First-principles data

Q: What does BEEF-vdW give for AlTiTaO<sub>6</sub> [Pc, No. 7]?
A: The calculated electronic band gap is 2.21 eV.

Q: What does HSE06 hybrid DFT give for Dy<sub>2</sub>O<sub>3</sub> [P-3m1, No. 164] (remark: 4f levels left out)?
A: The calculated electronic band gap is 5.75 eV.
Measurements on Dy2O3 (Ia-3) find a band gap of 4.9 eV (optical edge).

Q: What does HSEsol give for Hf<sub>3</sub>Ti<sub>7</sub>O<sub>20</sub> [P2/c, No. 13]?
A: The calculated electronic band gap is 4.38 eV.

Q: What does HSE06 hybrid DFT give for SrNb2O4 [Pbcm]?
A: The calculated electronic band gap is 1.86 eV.

Task: estimate the HSE06 hybrid DFT result for W<sub>5</sub>Ir<sub>2</sub>B<sub>14</sub> [Pmmn, No. 59].
Answer: calculated electronic band gap 0.00 eV

Task: estimate the HSE06 hybrid DFT result for LiMg<sub>2</sub>Be<sub>8</sub>AlN<sub>8</sub> [C2/m, No. 12].
Answer: calculated electronic band gap 5.42 eV

Task: estimate the G0W0 with spin-orbit coupling result for Cs<sub>4</sub>BaSr<sub>3</sub>Sb<sub>3</sub>AsO<sub>12</sub> [P3, No. 143].
Answer: calculated electronic band gap 5.02 eV

Q: What does evGW0 give for MgGa2Se2S2 [R-3m]?
A: The calculated electronic band gap is 3.09 eV.

Q: What does HSE06 hybrid DFT give for AlRhO3 [R3c]?
A: The calculated electronic band gap is 3.65 eV.

Q: What does HSE06 hybrid DFT give for Si(CN<sub>2</sub>)<sub>2</sub> [Pn-3m, No. 224]?
A: The calculated electronic band gap is 5.57 eV.

Q: What does GW (G0W0 from r2SCAN) give for B2P2O7F2 [P3]?
A: The calculated electronic band gap is 11.00 eV.

Q: What does HSE06 hybrid DFT give for ZnBeS<sub>2</sub> [Cm, No. 8]?
A: The calculated electronic band gap is 3.91 eV.

Task: estimate the HSE06 hybrid DFT result for W<sub>2</sub>Se<sub>3</sub>S [R3m, No. 160].
Answer: calculated electronic band gap 0.90 eV

Task: estimate the r2SCAN0 result for Ca2Hf3O8 [C2/m].
Answer: calculated electronic band gap 7.00 eV

Task: estimate the HSEsol result for Zn<sub>5</sub>BeSe<sub>4</sub>Br<sub>4</sub> [P-42m, No. 111].
Answer: calculated electronic band gap 3.42 eV

Q: What does HSE06 hybrid DFT give for Pd<sub>2</sub>P<sub>2</sub>O<sub>7</sub> [C2/c, No. 15]?
A: The calculated electronic band gap is 2.87 eV.

Q: What does HSE06 hybrid DFT give for BaTi<sub>2</sub>VCo<sub>3</sub>Sb<sub>4</sub> [R3m, No. 160]?
A: The calculated electronic band gap is 0.00 eV.

Task: estimate the HSE06 hybrid DFT result for GdAu<sub>3</sub>O<sub>6</sub> [P6<sub>3</sub>mc, No. 186].
Answer: calculated electronic band gap 3.11 eV

Q: What does HSE06 hybrid DFT give for MgAl<sub>2</sub>SiAs<sub>4</sub> [I-42m, No. 121]?
A: The calculated electronic band gap is 1.99 eV.

Task: estimate the HSE06 hybrid DFT result for Cu<sub>2</sub>CdSiTeSe<sub>3</sub> [Cm, No. 8].
Answer: calculated electronic band gap 1.40 eV

Q: What does DFT (PBEsol) give for Li2Zn2InGa5As8 [Pmm2]?
A: The calculated electronic band gap is 0.10 eV.

Q: What does HSE06 hybrid DFT give for Cs<sub>3</sub>KBa<sub>3</sub>Zn<sub>4</sub>Sn<sub>4</sub>Te<sub>17</sub> [R3m, No. 160]?
A: The calculated electronic band gap is 1.13 eV.

Q: What does r2SCAN+rVV10 give for Sn(O<sub>2</sub>)<sub>2</sub> [I4<sub>1</sub>/amd, No. 141]?
A: The calculated electronic band gap is 1.73 eV.

Q: What does r2SCAN+rVV10 give for SnH<sub>2</sub>F<sub>2</sub> [Im-3m, No. 229]?
A: The calculated electronic band gap is 5.09 eV.

Q: What does r2SCAN meta-GGA give for LiMo<sub>3</sub>N<sub>4</sub> [R3m, No. 160]?
A: The calculated electronic band gap is 0.00 eV.

Task: estimate the DD-r2SCANH with spin-orbit coupling result for CdAl<sub>4</sub>P<sub>4</sub>S [I-4, No. 82].
Answer: calculated electronic band gap 2.89 eV

Task: estimate the HSE06 hybrid DFT result for LiBiO<sub>3</sub> [R-3, No. 148].
Answer: calculated electronic band gap 2.65 eV
Measurements on LiBiO3 (Pccn) find an optical gap of 1.7 eV (diffuse reflectance).

Task: estimate the HSE06 hybrid DFT result for CaTaNbO<sub>4</sub> [Pmc2<sub>1</sub>, No. 26].
Answer: calculated electronic band gap 2.16 eV

Q: What does HSE06 hybrid DFT give for Ca2PtO4 [Pbca]?
A: The calculated electronic band gap is 2.41 eV.

Task: estimate the HSE06 hybrid DFT result for sulvanite-type Cu<sub>3</sub>VTe<sub>4</sub>.
Answer: calculated electronic band gap 1.10 eV

Task: estimate the TASK result for delafossite CuScO<sub>2</sub> [R-3m, No. 166].
Answer: calculated electronic band gap 2.98 eV
Experimentally, CuScO2 (R-3m) has an optical gap of 3.88 eV (3-layer polytype, powder, UV-vis absorption spectra).

Q: What does HSE06 hybrid DFT give for LiCuS [F-43m]?
A: The calculated electronic band gap is 2.31 eV.
When LiCuS (phase not stated) is measured, the optical gap is 2.0 eV (assuming indirect transition, sputtered film, optical transmission and reflection).